DFT results

## Sb3N5 in C2/c
vdW-DF2 results
average volume per atom: 18.9 A^3/atom

## SnKAs in P6_3mc, -2% (10-10) biaxial strain
HSE06@PBE results
calculated energy gap: 0.69 eV
observed: unstrained SnKAs (P63mc): optical gap = 0.65 eV (from a Tauc plot for an indirect gap, at an unstated temperature, by diffuse reflectance)